DFT results

KGaSnP2 [P63mc] (temperature: 300) was studied in Boltzmann equation in PET-MAD, on a structure that the potential relaxed and DFT didn't, where its coherence fraction κ_C/κ_L at 300 K (MLIP, BTE) equals 1.03 %, its four-phonon scattering rate normalized to the total rate for heat-carrying phonons at 300 K (BTE with MLP force constants) equals 11.3 %, its Λ_50 at 300 K (phonon BTE, MLIP) equals 39.8 nm, its a-axis lattice thermal conductivity at 300 K (BTE, machine-learned potential) equals 9.28 W m-1 K-1, its lattice thermal conductivity along the b axis at 300 K from the Boltzmann transport equation with a machine-learning potential equals 9.28 W m-1 K-1 and its κ_ph ∥ c (300 K, BTE, ML potential) equals 2.43 W m-1 K-1.

Mg2CdV2O8 [No. 14] (temperature: 300) was studied in Boltzmann equation in PET-MAD, on a structure that the potential relaxed and DFT didn't, where its coherence fraction κ_C/κ_L at 300 K (MLIP, BTE) equals 62.16 %, its four-phonon scattering rate normalized to the total rate for heat-carrying phonons at 300 K (BTE with MLP force constants) equals 17.9 %, its Λ_50 at 300 K (phonon BTE, MLIP) equals 1.2 nm, its a-axis lattice thermal conductivity at 300 K (BTE, machine-learned potential) equals 1.11 W m-1 K-1, its lattice thermal conductivity along the b axis at 300 K from the Boltzmann transport equation with a machine-learning potential equals 1.17 W m-1 K-1 and its κ_ph ∥ c (300 K, BTE, ML potential) equals 1.56 W m-1 K-1.

GdYO2H2 [No. 160] (temperature: 300) was studied in Boltzmann equation in PET-OMat, on a structure that the potential relaxed and DFT didn't, where its coherence fraction κ_C/κ_L at 300 K (MLIP, BTE) equals 0.85 %, its four-phonon scattering rate normalized to the total rate for heat-carrying phonons at 300 K (BTE with MLP force constants) equals 5.1 %, its Λ_50 at 300 K (phonon BTE, MLIP) equals 87.7 nm, its a-axis lattice thermal conductivity at 300 K (BTE, machine-learned potential) equals 15.82 W m-1 K-1, its lattice thermal conductivity along the b axis at 300 K from the Boltzmann transport equation with a machine-learning potential equals 15.82 W m-1 K-1 and its κ_ph ∥ c (300 K, BTE, ML potential) equals 13.82 W m-1 K-1.

Rb4Zn6Ga4SnSb12 [I-43m] (temperature: 300) was studied in Boltzmann equation in PET-MAD, on a structure that the potential relaxed and DFT didn't, where its coherence fraction κ_C/κ_L at 300 K (MLIP, BTE) equals 9.88 %, its four-phonon scattering rate normalized to the total rate for heat-carrying phonons at 300 K (BTE with MLP force constants) equals 12.0 %, its Λ_50 at 300 K (phonon BTE, MLIP) equals 40.9 nm, its a-axis lattice thermal conductivity at 300 K (BTE, machine-learned potential) equals 1.77 W m-1 K-1, its lattice thermal conductivity along the b axis at 300 K from the Boltzmann transport equation with a machine-learning potential equals 1.77 W m-1 K-1 and its κ_ph ∥ c (300 K, BTE, ML potential) equals 1.77 W m-1 K-1.

K10Zn4Ge4S17 [No. 22] (temperature: 300) was studied in Boltzmann equation in PET-MAD, on a structure that the potential relaxed and DFT didn't, where its coherence fraction κ_C/κ_L at 300 K (MLIP, BTE) equals 77.40 %, its four-phonon scattering rate normalized to the total rate for heat-carrying phonons at 300 K (BTE with MLP force constants) equals 9.2 %, its Λ_50 at 300 K (phonon BTE, MLIP) equals 6.9 nm, its a-axis lattice thermal conductivity at 300 K (BTE, machine-learned potential) equals 0.35 W m-1 K-1, its lattice thermal conductivity along the b axis at 300 K from the Boltzmann transport equation with a machine-learning potential equals 0.33 W m-1 K-1 and its κ_ph ∥ c (300 K, BTE, ML potential) equals 0.36 W m-1 K-1.

VPtAl [No. 216] (temperature: 300) was studied in Boltzmann equation in PET-MAD, on a structure that the potential relaxed and DFT didn't, where its coherence fraction κ_C/κ_L at 300 K (MLIP, BTE) equals 0.53 %, its four-phonon scattering rate normalized to the total rate for heat-carrying phonons at 300 K (BTE with MLP force constants) equals 4.2 %, its Λ_50 at 300 K (phonon BTE, MLIP) equals 243.5 nm, its a-axis lattice thermal conductivity at 300 K (BTE, machine-learned potential) equals 25.26 W m-1 K-1, its lattice thermal conductivity along the b axis at 300 K from the Boltzmann transport equation with a machine-learning potential equals 25.26 W m-1 K-1 and its κ_ph ∥ c (300 K, BTE, ML potential) equals 25.26 W m-1 K-1.

TiO2 [No. 12] (temperature: 300) was studied in Boltzmann equation in PET-MAD, on a structure that the potential relaxed and DFT didn't, where its coherence fraction κ_C/κ_L at 300 K (MLIP, BTE) equals 10.36 %, its four-phonon scattering rate normalized to the total rate for heat-carrying phonons at 300 K (BTE with MLP force constants) equals 7.4 %, its Λ_50 at 300 K (phonon BTE, MLIP) equals 28.9 nm, its a-axis lattice thermal conductivity at 300 K (BTE, machine-learned potential) equals 6.55 W m-1 K-1, its lattice thermal conductivity along the b axis at 300 K from the Boltzmann transport equation with a machine-learning potential equals 9.84 W m-1 K-1 and its κ_ph ∥ c (300 K, BTE, ML potential) equals 6.36 W m-1 K-1. When TiO2 (P42/mnm) is measured, the thermal conductivity is 9.3 W/(m K) (along c, 295 K, time-domain thermoreflectance). When TiO2 (phase not stated) is measured, the thermal conductivity is 9 W/(m K) (in the basal plane, 273 K).

Cs2Ba7O16 [P-1] (temperature: 300) was studied in Boltzmann equation in PET-MAD, on a structure that the potential relaxed and DFT didn't, where its coherence fraction κ_C/κ_L at 300 K (MLIP, BTE) equals 22.40 %, its four-phonon scattering rate normalized to the total rate for heat-carrying phonons at 300 K (BTE with MLP force constants) equals 6.2 %, its Λ_50 at 300 K (phonon BTE, MLIP) equals 19.1 nm, its a-axis lattice thermal conductivity at 300 K (BTE, machine-learned potential) equals 1.62 W m-1 K-1, its lattice thermal conductivity along the b axis at 300 K from the Boltzmann transport equation with a machine-learning potential equals 1.53 W m-1 K-1 and its κ_ph ∥ c (300 K, BTE, ML potential) equals 1.37 W m-1 K-1.

Within Boltzmann equation in PET-MAD, on a structure that the potential relaxed and DFT didn't, ordered Ga0.2Al0.8N [No. 119] (temperature: 300, grain: 20) is found to have a coherence fraction κ_C/κ_L at 300 K (MLIP, BTE) of 0.12 %, a four-phonon scattering rate normalized to the total rate for heat-carrying phonons at 300 K (BTE with MLP force constants) of 1.9 %, a Λ_50 at 300 K (phonon BTE, MLIP) of 146.1 nm, an a-axis lattice thermal conductivity at 300 K (BTE, machine-learned potential) of 147.86 W m-1 K-1, a lattice thermal conductivity along the b axis at 300 K from the Boltzmann transport equation with a machine-learning potential of 147.86 W m-1 K-1 and a κ_ph ∥ c (300 K, BTE, ML potential) of 66.70 W m-1 K-1.

Within Boltzmann equation in PET-MAD, on a structure that the potential relaxed and DFT didn't, Be2PtS3 [No. 115] (temperature: 300) is found to have a coherence fraction κ_C/κ_L at 300 K (MLIP, BTE) of 0.31 %, a four-phonon scattering rate normalized to the total rate for heat-carrying phonons at 300 K (BTE with MLP force constants) of 5.3 %, a Λ_50 at 300 K (phonon BTE, MLIP) of 117.6 nm, an a-axis lattice thermal conductivity at 300 K (BTE, machine-learned potential) of 56.77 W m-1 K-1, a lattice thermal conductivity along the b axis at 300 K from the Boltzmann transport equation with a machine-learning potential of 56.77 W m-1 K-1 and a κ_ph ∥ c (300 K, BTE, ML potential) of 13.53 W m-1 K-1.

Within Boltzmann equation in PET-MAD, on a structure that the potential relaxed and DFT didn't, VO(AsO4) [No. 85] (temperature: 300) is found to have a coherence fraction κ_C/κ_L at 300 K (MLIP, BTE) of 3.71 %, a four-phonon scattering rate normalized to the total rate for heat-carrying phonons at 300 K (BTE with MLP force constants) of 6.5 %, a Λ_50 at 300 K (phonon BTE, MLIP) of 36.5 nm, an a-axis lattice thermal conductivity at 300 K (BTE, machine-learned potential) of 10.80 W m-1 K-1, a lattice thermal conductivity along the b axis at 300 K from the Boltzmann transport equation with a machine-learning potential of 10.80 W m-1 K-1 and a κ_ph ∥ c (300 K, BTE, ML potential) of 2.99 W m-1 K-1.

Within Boltzmann equation in PET-MAD, on a structure that the potential relaxed and DFT didn't, Cs4Zn6Ga4SnBi12 [No. 217] (temperature: 300) is found to have a coherence fraction κ_C/κ_L at 300 K (MLIP, BTE) of 9.56 %, a four-phonon scattering rate normalized to the total rate for heat-carrying phonons at 300 K (BTE with MLP force constants) of 13.0 %, a Λ_50 at 300 K (phonon BTE, MLIP) of 44.9 nm, an a-axis lattice thermal conductivity at 300 K (BTE, machine-learned potential) of 1.05 W m-1 K-1, a lattice thermal conductivity along the b axis at 300 K from the Boltzmann transport equation with a machine-learning potential of 1.05 W m-1 K-1 and a κ_ph ∥ c (300 K, BTE, ML potential) of 1.05 W m-1 K-1.

Mg7Ni8O20 [No. 82] (temperature: 300) was studied in Boltzmann equation in PET-OMat, on a structure that the potential relaxed and DFT didn't, where its coherence fraction κ_C/κ_L at 300 K (MLIP, BTE) equals 15.04 %, its four-phonon scattering rate normalized to the total rate for heat-carrying phonons at 300 K (BTE with MLP force constants) equals 2.4 %, its Λ_50 at 300 K (phonon BTE, MLIP) equals 72.2 nm, its a-axis lattice thermal conductivity at 300 K (BTE, machine-learned potential) equals 7.74 W m-1 K-1, its lattice thermal conductivity along the b axis at 300 K from the Boltzmann transport equation with a machine-learning potential equals 7.74 W m-1 K-1 and its κ_ph ∥ c (300 K, BTE, ML potential) equals 7.75 W m-1 K-1.

Within Boltzmann equation in PET-MAD, on a structure that the potential relaxed and DFT didn't, Sr2Al2SnGeB2O12 [P-3] (temperature: 300) is found to have a coherence fraction κ_C/κ_L at 300 K (MLIP, BTE) of 9.36 %, a four-phonon scattering rate normalized to the total rate for heat-carrying phonons at 300 K (BTE with MLP force constants) of 7.7 %, a Λ_50 at 300 K (phonon BTE, MLIP) of 12.2 nm, an a-axis lattice thermal conductivity at 300 K (BTE, machine-learned potential) of 5.47 W m-1 K-1, a lattice thermal conductivity along the b axis at 300 K from the Boltzmann transport equation with a machine-learning potential of 5.47 W m-1 K-1 and a κ_ph ∥ c (300 K, BTE, ML potential) of 2.50 W m-1 K-1.

Within Boltzmann equation in PET-MAD, on a structure that the potential relaxed and DFT didn't, Sb2Te3 [Pnma] (temperature: 300) is found to have a coherence fraction κ_C/κ_L at 300 K (MLIP, BTE) of 15.00 %, a four-phonon scattering rate normalized to the total rate for heat-carrying phonons at 300 K (BTE with MLP force constants) of 8.4 %, a Λ_50 at 300 K (phonon BTE, MLIP) of 17.5 nm, an a-axis lattice thermal conductivity at 300 K (BTE, machine-learned potential) of 0.68 W m-1 K-1, a lattice thermal conductivity along the b axis at 300 K from the Boltzmann transport equation with a machine-learning potential of 1.62 W m-1 K-1 and a κ_ph ∥ c (300 K, BTE, ML potential) of 0.29 W m-1 K-1. Measurements on Sb2Te3 (R-3m) find a thermal conductivity of 4 W/(m K) (in the basal plane, bulk, approximate) and a thermal conductivity of 1 W/(m K) (along c, bulk, approximate).

Cs4Mg3F10 [No. 64] (temperature: 300) was studied in Boltzmann equation in PET-MAD, on a structure that the potential relaxed and DFT didn't, where its coherence fraction κ_C/κ_L at 300 K (MLIP, BTE) equals 34.72 %, its four-phonon scattering rate normalized to the total rate for heat-carrying phonons at 300 K (BTE with MLP force constants) equals 11.4 %, its Λ_50 at 300 K (phonon BTE, MLIP) equals 7.3 nm, its a-axis lattice thermal conductivity at 300 K (BTE, machine-learned potential) equals 1.00 W m-1 K-1, its lattice thermal conductivity along the b axis at 300 K from the Boltzmann transport equation with a machine-learning potential equals 0.63 W m-1 K-1 and its κ_ph ∥ c (300 K, BTE, ML potential) equals 1.21 W m-1 K-1.

Within Boltzmann equation in PET-MAD, on a structure that the potential relaxed and DFT didn't, MgV2O6 [No. 12] (temperature: 300) is found to have a coherence fraction κ_C/κ_L at 300 K (MLIP, BTE) of 12.76 %, a four-phonon scattering rate normalized to the total rate for heat-carrying phonons at 300 K (BTE with MLP force constants) of 10.8 %, a Λ_50 at 300 K (phonon BTE, MLIP) of 4.8 nm, an a-axis lattice thermal conductivity at 300 K (BTE, machine-learned potential) of 3.77 W m-1 K-1, a lattice thermal conductivity along the b axis at 300 K from the Boltzmann transport equation with a machine-learning potential of 6.19 W m-1 K-1 and a κ_ph ∥ c (300 K, BTE, ML potential) of 3.84 W m-1 K-1.

CaHgO2 [No. 166] (temperature: 300) was studied in Boltzmann equation in PET-MAD, on a structure that the potential relaxed and DFT didn't, where its coherence fraction κ_C/κ_L at 300 K (MLIP, BTE) equals 1.21 %, its four-phonon scattering rate normalized to the total rate for heat-carrying phonons at 300 K (BTE with MLP force constants) equals 6.2 %, its Λ_50 at 300 K (phonon BTE, MLIP) equals 32.6 nm, its a-axis lattice thermal conductivity at 300 K (BTE, machine-learned potential) equals 11.79 W m-1 K-1, its lattice thermal conductivity along the b axis at 300 K from the Boltzmann transport equation with a machine-learning potential equals 11.79 W m-1 K-1 and its κ_ph ∥ c (300 K, BTE, ML potential) equals 16.47 W m-1 K-1.

MgCd2Sb6 [No. 98] (temperature: 300) was studied in Boltzmann equation in PET-MAD, on a structure that the potential relaxed and DFT didn't, where its coherence fraction κ_C/κ_L at 300 K (MLIP, BTE) equals 10.75 %, its four-phonon scattering rate normalized to the total rate for heat-carrying phonons at 300 K (BTE with MLP force constants) equals 14.2 %, its Λ_50 at 300 K (phonon BTE, MLIP) equals 40.9 nm, its a-axis lattice thermal conductivity at 300 K (BTE, machine-learned potential) equals 1.11 W m-1 K-1, its lattice thermal conductivity along the b axis at 300 K from the Boltzmann transport equation with a machine-learning potential equals 1.11 W m-1 K-1 and its κ_ph ∥ c (300 K, BTE, ML potential) equals 1.67 W m-1 K-1.

ZnPt3O7 [No. 148] (temperature: 300) was studied in Boltzmann equation in PET-MAD, on a structure that the potential relaxed and DFT didn't, where its coherence fraction κ_C/κ_L at 300 K (MLIP, BTE) equals 1.00 %, its four-phonon scattering rate normalized to the total rate for heat-carrying phonons at 300 K (BTE with MLP force constants) equals 5.0 %, its Λ_50 at 300 K (phonon BTE, MLIP) equals 298.3 nm, its a-axis lattice thermal conductivity at 300 K (BTE, machine-learned potential) equals 67.63 W m-1 K-1, its lattice thermal conductivity along the b axis at 300 K from the Boltzmann transport equation with a machine-learning potential equals 67.63 W m-1 K-1 and its κ_ph ∥ c (300 K, BTE, ML potential) equals 10.41 W m-1 K-1.

Within Boltzmann equation in PET-OMat, on a structure that the potential relaxed and DFT didn't, Mg3NiO4 [P4/mmm] (temperature: 300, grain: 20) is found to have a coherence fraction κ_C/κ_L at 300 K (MLIP, BTE) of 2.14 %, a four-phonon scattering rate normalized to the total rate for heat-carrying phonons at 300 K (BTE with MLP force constants) of 6.7 %, a Λ_50 at 300 K (phonon BTE, MLIP) of 79.5 nm, an a-axis lattice thermal conductivity at 300 K (BTE, machine-learned potential) of 26.00 W m-1 K-1, a lattice thermal conductivity along the b axis at 300 K from the Boltzmann transport equation with a machine-learning potential of 26.00 W m-1 K-1 and a κ_ph ∥ c (300 K, BTE, ML potential) of 22.64 W m-1 K-1.

Within Boltzmann equation in PET-MAD, on a structure that the potential relaxed and DFT didn't, Cu2Al4Si3As8Te [No. 1] (temperature: 300) is found to have a coherence fraction κ_C/κ_L at 300 K (MLIP, BTE) of 0.99 %, a four-phonon scattering rate normalized to the total rate for heat-carrying phonons at 300 K (BTE with MLP force constants) of 9.1 %, a Λ_50 at 300 K (phonon BTE, MLIP) of 275.1 nm, an a-axis lattice thermal conductivity at 300 K (BTE, machine-learned potential) of 12.32 W m-1 K-1, a lattice thermal conductivity along the b axis at 300 K from the Boltzmann transport equation with a machine-learning potential of 15.17 W m-1 K-1 and a κ_ph ∥ c (300 K, BTE, ML potential) of 14.13 W m-1 K-1.

Within Boltzmann equation in PET-MAD, on a structure that the potential relaxed and DFT didn't, Cu2MgPtO4 [No. 13] (temperature: 300) is found to have a coherence fraction κ_C/κ_L at 300 K (MLIP, BTE) of 0.85 %, a four-phonon scattering rate normalized to the total rate for heat-carrying phonons at 300 K (BTE with MLP force constants) of 11.8 %, a Λ_50 at 300 K (phonon BTE, MLIP) of 138.7 nm, an a-axis lattice thermal conductivity at 300 K (BTE, machine-learned potential) of 31.76 W m-1 K-1, a lattice thermal conductivity along the b axis at 300 K from the Boltzmann transport equation with a machine-learning potential of 15.09 W m-1 K-1 and a κ_ph ∥ c (300 K, BTE, ML potential) of 20.81 W m-1 K-1.

Within Boltzmann equation in PET-MAD, on a structure that the potential relaxed and DFT didn't, Li2CdSi [No. 216] (temperature: 300) is found to have a coherence fraction κ_C/κ_L at 300 K (MLIP, BTE) of 13.92 %, a four-phonon scattering rate normalized to the total rate for heat-carrying phonons at 300 K (BTE with MLP force constants) of 19.0 %, a Λ_50 at 300 K (phonon BTE, MLIP) of 12.0 nm, an a-axis lattice thermal conductivity at 300 K (BTE, machine-learned potential) of 2.68 W m-1 K-1, a lattice thermal conductivity along the b axis at 300 K from the Boltzmann transport equation with a machine-learning potential of 2.68 W m-1 K-1 and a κ_ph ∥ c (300 K, BTE, ML potential) of 2.68 W m-1 K-1.